r2SCAN+rVV10 predicts that TlFeSbI6 (P-1) has an enthalpy of formation of -0.38 eV per atom.

r²SCAN gives MgIrSb (F$\bar{4}$3m) a shear modulus of 40 GPa and a Young's modulus of 107 GPa.

r2SCAN+U gives CaVO$_{3}$ (P$\bar{1}$) a volume per atom of 10.8 Å^3/atom.

r2SCAN+rVV10 gives Ta$_{3}$Sb$_{2}$O$_{10}$F (P1) a volume per atom of 14.8 Å^3/atom.

r²SCAN predicts that Rh$_{2}$NbIn (Fm$\bar{3}$m) has a magnetic moment of 0.28 μ_B/atom.

r²SCAN predicts that Ba2YBiO6 (R-3) has a volume per atom of 15.9 Å^3/atom. In the lab, Ba2YBiO6 (Fm-3m) shows a volume of 15.73 Å³/atom (diffraction).

r²SCAN predicts that CdVF$_{4}$ (P2$_{1}$/c) (remark: the magnetic order is undecided) has a largest atomic magnetic moment of 2.24 μB, a saturation magnetization of 0.47 T and an E(lowest non-FM order) − E(FM) of 0.0 meV per magnetic atom.

r2SCAN+U+rVV10 gives Cs$_{2}$MnI$_{6}$ (Fm$\bar{3}$m) a magnetic moment of 0.34 μ_B/atom.

GGA-PBE gives K2BaSn4 (I41md) a crystal density of 3.84 g/cm^3, a formation energy ΔE$_{cp}$ relative to the most competing phases of 118 meV atom⁻¹, an energy of cohesion of 2.64 eV per atom and a N(E$_{F}$) of 0.13 per eV per atom.

PBEsol+DMFT at 600 K with a fixed double counting gives KCo$_{2}$As$_{2}$ (I4/mmm) (double counting: fixed, kelvin: 600) a DMFT magnetic-ion character of the band-edge states (lesser of the two edge values, 0 if there is no gap or a broad band defines it) of 0.0 %.

r2SCAN+U gives FeCr$_{2}$O$_{4}$ (I4$_{1}$/amd) a largest atomic magnetic moment of 3.32 μB, a saturation magnetization of 0.31 T and an E(lowest non-FM order) − E(FM) of -38 meV per magnetic atom. In the lab, FeCr2O4 (spinel, Fd-3m) shows a saturation moment per atom of 0.11 μB.

r2SCAN+rVV10 predicts that Sr$_{2}$AuBi (Fm$\bar{3}$m) (no spin) has a shear modulus of 24 GPa and a Young's modulus of 59 GPa.